Simulation summary

PBEsol run on MgSn3N4 (Pm-3m) finished: mean atomic volume = 12.7 Å3/atom
GAM run on MgZn4SSe4 (I-4m2) finished: mean atomic volume = 24.5 Å3/atom
HSE06+D3(BJ) run on C3H20Cl2N2O5Pt (P-1) (remark: doubtful: the cell isn't fully relaxed) finished: mean atomic volume = 9.0 Å3/atom [measured: volume = 9.32 Å³/atom (150 K, diffraction)]
PBEsol run on HfTi2Zn2Al2 (C2/m) finished: mean atomic volume = 16.0 Å3/atom